Simulation summary

Formula; Space group; Case; Method; Average volume per atom [Å³ per atom]; lab value
L12 FeNi₃; Pm-3m; (001) in-plane biaxial strain of -2%; EAM (force field); 10.2; unstrained FeNi3 (Pm-3m): volume = 11.14 Å³/atom (diffraction)
barium bismuth tantalum oxide (Ba₂BiTaO₆); R-3; -; PET-OMat-S (machine-learned potential); 16.2; -